DFT results

Co9Cu5 [P3m1]; PET-OMat-S (machine-learned potential); elastic constant C44 55.45 GPa
C4CrTaTi2 [Cmmm]; MACE-MPA-0 (machine-learned potential); bulk modulus 288 GPa
CoFeMnNi [Pmmm], on the lattice of MnFePtNi; DFT (PBEsol); theoretical band gap 0.00 eV
GeN4SiZn2 [P21], -0.5% biaxial strain in the (001) plane; PET-MAD-S 1.6 (machine-learned potential); energy relative to the unstrained cell 0.644 meV/atom; mean in-plane stress, positive in tension -1.912 GPa
alpha-SnO [P4/nmm], +1.2% biaxial strain in the (001) plane; optB88-vdW; theoretical smallest direct gap 1.920 eV [observed: unstrained SnO (P4/nmm): smallest direct gap 2.27 eV]
PtTe4V [P2/m], -1.2% biaxial strain in the (001) plane; DFT (PBEsol); lattice constant a 5.632 Å; lattice constant b 3.782 Å; lattice constant c 6.934 Å; density 8.507 g/cm³; mean distance to the nearest neighbour 2.681 Å; shortest distance from V to its first shell of neighbours 2.683 Å
CuW3 [Fm-3m]; PW91; density of states at the Fermi level 1.171 states/eV per atom
HgCl [I4/mmm], +1% biaxial strain in the (100) plane; rev-vdW-DF2; mean electron effective mass 0.63 electron masses
AlB2GaN4 [Cm]; HSE06@PBE; theoretical smallest direct gap 5.451 eV
body-centered cubic W; MACE-MPA-0 (machine-learned potential); volume 16.0 Å³ per atom [observed: volume 15.85 Å³/atom (298 K, diffraction)]
orthorhombic tridymite (O2Si) [C2221]; HSE06@PBE; theoretical smallest direct gap 7.427 eV [observed: O2Si (P42/mnm): optical gap 8.75 eV (single crystal, 290 K, optical absorption threshold)]
CdMnCl4, sheet, +2% uniaxial strain in its plane, at right angles to a shortest lattice vector, other dimensions held; DFT (PBE); electron affinity 4.27 eV
NbS2Se2Sn [P3m1], +0.8% biaxial strain in the (0001) plane; rev-vdW-DF2; lattice constant a 3.626 Å; lattice constant c 12.12 Å; density 5.217 g/cm³; mean distance to the nearest neighbour 2.590 Å; shortest distance from S to its first shell of neighbours 2.522 Å; longest distance from S to its first shell of neighbours 2.586 Å
As2B5GaN4 [Amm2]; GFN1-xTB (tight binding); density of states within about 0.4 eV of the Fermi level 0.120 states/eV per atom
Ga4In4SSe7 [Pm]; PET-MAD-S 1.6+D3(BJ) (machine-learned potential); formation energy -0.67 eV per atom
GeO4Sn [Cmmm]; DFT (PBE) (remark: without LO-TO splitting); highest zone-center phonon frequency 744 cm⁻¹
AlAsGaSb [Pmm2]; DFT (PBE); volume 26.8 Å³ per atom
TiRuO4 [P-421m], +0.5% biaxial strain in the (100) plane; DFT (r2SCAN); lattice constant c 5.943 Å; density 5.609 g/cm³; mean distance to the nearest neighbour 1.933 Å; shortest distance from Ru to its first shell of neighbours 1.934 Å; longest distance from Ru to its first shell of neighbours 2.023 Å; strain normal to the (100) plane -0.722 %
BaCaO6Ti2 [Imm2], -3% uniaxial strain along [100], other dimensions held; DFT (PBE) (remark: doubtful); longest distance from Ti to its first shell of neighbours 2.149 Å
ClSbSn [P3m1], at 4 GPa; rVV10; volume 28.5 Å³ per atom
AgSe2NbO7 [Cmcm]; SCAN; theoretical band gap 1.75 eV [observed: band gap 3.12 eV (powder, 295 K, diffuse reflectance)]
GeO4Si [Fmmm]; r2SCANh; theoretical smallest direct gap 5.312 eV
N2NbTa [P3m1]; DFT (PBEsol); formation energy -0.92 eV per atom
AlInN3Sc [P3m1]; DFT-LDA; lattice constant a 3.099 Å; lattice constant c 7.553 Å; density 6.048 g/cm³; mean distance to the nearest neighbour 2.155 Å; shortest distance from In to its first shell of neighbours 2.255 Å; longest distance from In to its first shell of neighbours 2.291 Å
AlNbO6Pb2 [Amm2]; MACE-MPA-0 (machine-learned potential); formation energy -2.24 eV per atom
CuLaOSe [P4/nmm], +3% biaxial strain in the (001) plane; DFT (PBEsol); theoretical band gap 1.36 eV [observed: unstrained CuLaOSe (P4/nmm): band gap 2.8 eV (powder, diffuse reflectance absorption edge)]
TaNb2MoC3 [R3m]; DFT (PBEsol); density of states within about 0.2 eV of the Fermi level 0.221 states/eV per atom
TaMoCo6 [P4/mmm]; MACE-MPA-0 (machine-learned potential); formation energy -0.12 eV per atom
Zr3CN2 [C2/m], +3% uniaxial strain along [100], other dimensions held; SevenNet-l3i5 (machine-learned potential); energy relative to the unstrained cell 12.89 meV/atom; uniaxial stress, positive in tension 10.49 GPa
CdCu2O3 [P3m1]; RPBE; density of states within about 0.2 eV of the Fermi level 0.788 states/eV per atom; spin polarisation near the Fermi level -42.92 %; largest spin moment on one atom 0.508 μB
hcp Pd [P63/mmc]; GFN1-xTB (tight binding); volume 15.9 Å³ per atom [observed: Pd (Fm-3m): volume 14.75 Å³/atom (diffraction)]
Ca4O5Zn [I4/m]; DFT (PBE); volume 13.4 Å³ per atom